Q: What does DFT-LDA give for In<sub>2</sub>PAs (#156) (under uniaxial strain of -0.5% in the [0001] direction)?
A: The volume is 26 Å³/atom.

Task: estimate the GGA-PBEsol result for beta-Si<sub>3</sub>N<sub>4</sub> (biaxially strained by +1% in the (10-10) plane, cell otherwise fixed).
Answer: theoretical smallest direct gap 4.228 eV
Experiment gives unstrained Si3N4 (Fd-3m) a band gap of 5.05 eV.

Q: What does HSEsol give for K<sub>2</sub>NiAs<sub>2</sub> (#63) (+2.4% (100) biaxial strain)?
A: The theoretical band gap is 1.6 eV.

Task: estimate the HSE result for a nanosheet of InAlO<sub>3</sub>.
Answer: theoretical band gap 2.0 eV

Task: estimate the rev-vdW-DF2 result for Mo4SeTe7 (P3m1).
Answer: lattice constant a 3.505 Å, lattice constant c 27.86 Å, density 7.598 g/cm³ and mean distance to the nearest neighbour 2.702 Å

Task: estimate the GGA-PBEsol result for LiSbS2 (R-3m) (+2% uniaxial strain along [11-20]).
Answer: energy relative to the unstrained cell 2.032 meV/atom and uniaxial stress, positive in tension 1.743 GPa

Q: What does DFT-LDA give for Li<sub>2</sub>ZnSnS<sub>4</sub> (#121) (under uniaxial strain of -0.75% in the [100] direction)?
A: The volume is 20 Å³/atom.

Task: estimate the GGA-PBEsol result for Cd<sub>2</sub>InGa<sub>3</sub>O<sub>8</sub> (#166) (+1.2% (0001) biaxial strain).
Answer: energy relative to the unstrained cell 2.609 meV/atom and mean in-plane stress, positive in tension 3.099 GPa

Q: What does GGA-PBE give for Fe2Ni2N (P4/mmm) (-1.2% biaxial strain in the (001) plane)?
A: The lattice constant a is 3.709 Å, the lattice constant c is 3.832 Å, the density is 7.660 g/cm³, the mean distance to the nearest neighbour is 2.020 Å, the shortest distance from Fe to its first shell of neighbours is 1.916 Å and the longest distance from Fe to its first shell of neighbours is 2.666 Å.

Task: estimate the GGA-PBEsol result for VNbO<sub>4</sub> (#119) (-1% (001) biaxial strain).
Answer: lattice constant a 3.818 Å, lattice constant c 9.817 Å, density 4.823 g/cm³, mean distance to the nearest neighbour 1.957 Å, shortest distance from V to its first shell of neighbours 1.959 Å and longest distance from V to its first shell of neighbours 2.032 Å

Task: estimate the GGA-PBE result for rock salt VN.
Answer: volume 9 Å³/atom
As measured, it has a volume of 8.79 Å³/atom (diffraction).

Q: What does PET-OMat-S (machine-learned potential) give for In<sub>2</sub>Ga<sub>2</sub>AlP<sub>5</sub> (#160) (biaxially strained by -3.6% in the (0001) plane, cell otherwise fixed)?
A: The energy relative to the unstrained cell is 33.42 meV/atom and the mean in-plane stress, positive in tension is -6.983 GPa.

Task: estimate the GGA-PBE result for NiAs-type PtSb (P63/mmc).
Answer: volume 21 Å³/atom
As measured, it has a volume of 20.10 Å³/atom (diffraction).

Task: estimate the GGA-PBE result for Ba2LaSbS6 (Fm-3m).
Answer: hole mass (harmonic mean over directions) 0.635 m_e

Task: estimate the PBE+D3(BJ) result for Ga<sub>2</sub>TeSe (#187) (under uniaxial strain of -2% in the [11-20] direction).
Answer: volume 27 Å³/atom

Task: estimate the GGA-PBE result for CsCl-type AuZn.
Answer: mean distance to the nearest neighbour 2.762 Å, lattice constant a 3.189 Å and mean distance from the Zn site to its 8 nearest neighbours 2.762 Å
Experimentally, it has a = 3.12 Å (B2).

Q: What does GGA-PBEsol give for RbNaNiF<sub>4</sub> (#107)?
A: The formation energy is -2.2 eV/atom.

Task: estimate the DFT-LDA result for Sr<sub>3</sub>GaNbO<sub>7</sub> (#107) (-1% (001) biaxial strain).
Answer: theoretical band gap 0.4 eV

Task: estimate the B3LYP result for InAlN<sub>2</sub> (#156) (constrained to the GaAlN<sub>2</sub> lattice).
Answer: theoretical smallest direct gap 2.401 eV
In the lab, Al0.5In0.5N (alloy, wurtzite, P63mc) shows an optical gap of 2.56 eV (film, sputtered on sapphire, degenerate n-type 10^20-10^21 cm-3, Burstein-Moss shifted).

Q: What does GGA-PBEsol give for YSc<sub>2</sub>N<sub>3</sub> (#11)?
A: The volume is 12 Å³/atom.

Task: estimate the PET-OMat-S+D3(BJ) (machine-learned potential) result for Al<sub>2</sub>NP (#160) (under uniaxial strain of -2.25% in the [0001] direction).
Answer: energy relative to the unstrained cell 5.350 meV/atom and uniaxial stress, positive in tension -5.107 GPa

Q: What does r²SCAN give for Mo<sub>2</sub>RuCuAl<sub>8</sub> (#25) (+2% (001) biaxial strain)?
A: The density of states within about 0.4 eV of the Fermi level is 0.449 states/eV per atom, the energy relative to the unstrained cell is 13.08 meV/atom and the mean in-plane stress, positive in tension is 5.680 GPa.

Task: estimate the PET-MAD-S 1.6 (machine-learned potential) result for ScInN<sub>2</sub> (#12).
Answer: volume 12 Å³/atom

Task: estimate the GGA-PBE result for TaSiCSn (#25) (under uniaxial strain of -1.5% in the [001] direction).
Answer: volume 17 Å³/atom